Formula	Space group	Case	Functional	Remark	Result	measured
RhB	P63/mmc	-	r2SCAN meta-GGA	-	density of states within about 0.2 eV of the Fermi energy 0.121 states/eV per atom; Hill shear modulus 114.1 GPa; Young's modulus (Voigt–Reuss–Hill average) 303.0 GPa; single-crystal elastic constant C11 458.9 GPa; single-crystal elastic constant C12 214.3 GPa; single-crystal elastic constant C13 251.7 GPa	-
TaWSi2C4	P3m1	-	MS-PBEl	-	density of states within about 0.2 eV of the Fermi energy 0.391 states/eV per atom	-
WSeTe	C2/m, monoclinic	(100) plane strained biaxially by -2%	r²SCAN+D3(BJ)	-	density of states within about 0.2 eV of the Fermi energy 0.245 states/eV per atom; elastic strain energy 12.81 meV/atom; average in-plane stress (σ<sub>xx</sub> + σ<sub>yy</sub>)/2 (tensile > 0) -4.339 GPa	-
Pb<sub>2</sub>MnO<sub>3</sub>	Immm, orthorhombic	-	r²SCAN+rVV10	not the ground state	density of states within about 0.2 eV of the Fermi energy 0.158 states/eV per atom; spin polarisation of the electronic states near the Fermi level 18.23 %; maximum site-projected spin moment 3.227 Bohr magnetons	-
W3Cu	Pm-3n	on the lattice of W3Al	r2SCAN meta-GGA	-	density of states within about 0.2 eV of the Fermi energy 0.758 states/eV per atom	-
AlB2-type MgB<sub>2</sub>	P6/mmm, hexagonal	uniaxial strain ∥ [11-20]: -3%	TPSS	-	density of states within about 0.2 eV of the Fermi energy 0.224 states/eV per atom; avg. Fermi velocity v<sub>F</sub> 8.389 10⁵ m/s	-
Pd	Fm-3m	-0.8% uniaxial strain along [111]	BLYP	-	density of states within about 0.2 eV of the Fermi energy 2.483 states/eV per atom; avg. Fermi velocity v<sub>F</sub> 2.548 10⁵ m/s; ħω_p (directional average) 6.532 eV; intraband plasma frequency ω<sub>p</sub> (E ∥ ab) 6.438 eV; Drude plasma frequency for light polarized along c 6.717 eV; ⟨ρλ⟩ (orientational average) 4.858 10⁻¹⁶ Ω m²	unstrained Pd (Fm-3m): plasma energy = 5.46 eV (Drude fit by eye to infrared optical constants), plasma energy = 5.5 eV
BaMoN<sub>2</sub>	P4/nmm, tetragonal	cell parameters taken from BaSnN<sub>2</sub>	SCAN	-	density of states within about 0.2 eV of the Fermi energy 0.989 states/eV per atom	-
La<sub>2</sub>NiSi<sub>3</sub>	Pmm2, orthorhombic	-	r2SCAN meta-GGA	-	density of states within about 0.2 eV of the Fermi energy 0.429 states/eV per atom; ħω_p (directional average) 2.265 eV; ⟨ρλ⟩ (orientational average) 36.35 10⁻¹⁶ Ω m²	-
Zr3IrGa5	P-62m	-	optB88-vdW	-	density of states within about 0.2 eV of the Fermi energy 0.413 states/eV per atom	-
PdIn<sub>2</sub>	Fm-3m, cubic	-	HISS	-	density of states within about 0.2 eV of the Fermi energy 0.312 states/eV per atom; avg. Fermi velocity v<sub>F</sub> 14.24 10⁵ m/s; Hill shear modulus 27.54 GPa; Young's modulus (Voigt–Reuss–Hill average) 75.01 GPa; single-crystal elastic constant C11 125.2 GPa; single-crystal elastic constant C12 73.29 GPa	-
SrMgTiPt<sub>2</sub>	I-4m2, tetragonal	-	GGA-PBEsol	-	density of states within about 0.2 eV of the Fermi energy 0.908 states/eV per atom; Hill shear modulus 28.59 GPa; Young's modulus (Voigt–Reuss–Hill average) 78.00 GPa; single-crystal elastic constant C11 120.7 GPa; single-crystal elastic constant C12 74.76 GPa; single-crystal elastic constant C13 81.61 GPa	-
Ba<sub>2</sub>ScO<sub>3</sub>	Immm, orthorhombic	uniaxial [001] strain of +1.5%, laterally clamped	rev-vdW-DF2	-	density of states within about 0.2 eV of the Fermi energy 0.130 states/eV per atom; elastic strain energy 2.034 meV/atom; uniaxial stress (+ tensile, − compressive) 2.202 GPa	-
CaAgCuSi<sub>2</sub>	I-4m2, tetragonal	at 6 GPa	r²SCAN+SOC	-	density of states within about 0.2 eV of the Fermi energy 0.255 states/eV per atom	-
AuGeP	R3m, rhombohedral	-	DFT-LDA	-	density of states within about 0.2 eV of the Fermi energy 0.336 states/eV per atom; avg. Fermi velocity v<sub>F</sub> 9.934 10⁵ m/s	-
TaWSe3S	Pm	+0.75% biaxial strain in the (001) plane	r2SCAN meta-GGA	-	density of states within about 0.2 eV of the Fermi energy 0.451 states/eV per atom	-
ZnNi2AuN	No. 123	-	r2SCAN meta-GGA	-	density of states within about 0.2 eV of the Fermi energy 0.527 states/eV per atom; ħω_p (directional average) 3.453 eV; intraband plasma frequency ω<sub>p</sub> (E ∥ ab) 3.349 eV; Drude plasma frequency for light polarized along c 3.650 eV; ⟨ρλ⟩ (orientational average) 13.51 10⁻¹⁶ Ω m²; product of resistivity and electron mean free path in the ab plane 15.50 10⁻¹⁶ Ω m²	-
Ga4PSb3	Cm	-1.6% biaxial strain in the (001) plane	DFT-LDA	-	density of states within about 0.2 eV of the Fermi energy 0.034 states/eV per atom	-
SrTi<sub>2</sub>N<sub>3</sub>	Immm, orthorhombic	-	HSE06 hybrid DFT	-	density of states within about 0.2 eV of the Fermi energy 0.274 states/eV per atom; Hill shear modulus 110.5 GPa; Young's modulus (Voigt–Reuss–Hill average) 276.2 GPa; Voigt-Reuss-Hill Poisson ratio ν<sub>VRH</sub> 0.250; aggregate compressional wave velocity V<sub>P</sub> 8.099 km/s; polycrystalline transverse sound velocity 4.678 km/s	-
CaPtSiGe<sub>2</sub>	I4mm, tetragonal	-	GGA-PBEsol	-	density of states within about 0.2 eV of the Fermi energy 0.320 states/eV per atom; Hill shear modulus 32.99 GPa; Young's modulus (Voigt–Reuss–Hill average) 89.08 GPa; single-crystal elastic constant C11 132.8 GPa; single-crystal elastic constant C12 72.41 GPa; single-crystal elastic constant C13 84.40 GPa	-
Ta<sub>2</sub>Ge<sub>3</sub>	I4/mmm, tetragonal	-	r²SCAN+SOC	-	density of states within about 0.2 eV of the Fermi energy 0.350 states/eV per atom	-
Y<sub>2</sub>NiCuC	P4/mmm, tetragonal	-	r²SCAN+rVV10	-	density of states within about 0.2 eV of the Fermi energy 0.578 states/eV per atom	-
MgTiCu<sub>4</sub>	F-43m, cubic	cell parameters taken from MgHfCu<sub>4</sub>	optPBE-vdW	-	density of states within about 0.2 eV of the Fermi energy 0.649 states/eV per atom	-
Nb<sub>4</sub>Se<sub>3</sub>S	P-6m2, hexagonal	at 15 GPa	GGA-PBEsol	doubtful: the average over energy may be far from the value at the Fermi level itself, and can even change the other way	density of states within about 0.2 eV of the Fermi energy 0.504 states/eV per atom	-
Mg<sub>2</sub>RuGa<sub>3</sub>	R-3m, rhombohedral	(0001) plane strained biaxially by -1%	HSE06 hybrid DFT	-	density of states within about 0.2 eV of the Fermi energy 0.274 states/eV per atom; elastic strain energy 1.821 meV/atom; average in-plane stress (σ<sub>xx</sub> + σ<sub>yy</sub>)/2 (tensile > 0) -1.879 GPa	-
LaPtNiSi	R3m	on the lattice of LaPtNiAl	HSE06 hybrid DFT	-	density of states within about 0.2 eV of the Fermi energy 0.406 states/eV per atom; avg. Fermi velocity v<sub>F</sub> 6.895 10⁵ m/s	-
NiAs-type SnCu	P6<sub>3</sub>/mmc, hexagonal	-	HSE06 hybrid DFT	-	density of states within about 0.2 eV of the Fermi energy 0.259 states/eV per atom; avg. Fermi velocity v<sub>F</sub> 13.49 10⁵ m/s	-
Cu3Au-type Pt<sub>3</sub>In	-	(111) plane strained biaxially by -0.8%	HSE06 hybrid DFT	-	density of states within about 0.2 eV of the Fermi energy 0.564 states/eV per atom; avg. Fermi velocity v<sub>F</sub> 5.037 10⁵ m/s; elastic strain energy 2.355 meV/atom; average in-plane stress (σ<sub>xx</sub> + σ<sub>yy</sub>)/2 (tensile > 0) -2.958 GPa	-
W<sub>2</sub>MoGeC<sub>4</sub>	P3m1, trigonal	-	r2SCAN meta-GGA	-	density of states within about 0.2 eV of the Fermi energy 0.487 states/eV per atom	-
Mn<sub>2</sub>CoGe	F-43m, cubic	uniaxial strain ∥ [001]: +0.75%	GGA-PBEsol	doubtful	density of states within about 0.2 eV of the Fermi energy 0.829 states/eV per atom; avg. Fermi velocity v<sub>F</sub> 1.242 10⁵ m/s; spin polarisation of the electronic states near the Fermi level 97.27 %; maximum site-projected spin moment 2.642 Bohr magnetons; elastic strain energy 0.207 meV/atom; uniaxial stress (+ tensile, − compressive) 0.852 GPa	-
HfPbSe<sub>3</sub>Te	P3m1, trigonal	under biaxial strain of +2.4% in the (0001) plane, other dimensions fixed	rVV10	-	density of states within about 0.2 eV of the Fermi energy 0.317 states/eV per atom; elastic strain energy 9.961 meV/atom; average in-plane stress (σ<sub>xx</sub> + σ<sub>yy</sub>)/2 (tensile > 0) 2.218 GPa	-
BaCa<sub>4</sub>Cd	P4/mmm, tetragonal	-	HSE06 hybrid DFT	-	density of states within about 0.2 eV of the Fermi energy 0.934 states/eV per atom; Hill shear modulus 9.67 GPa; Young's modulus (Voigt–Reuss–Hill average) 24.42 GPa; single-crystal elastic constant C11 29.89 GPa; single-crystal elastic constant C12 8.17 GPa; single-crystal elastic constant C13 13.99 GPa	-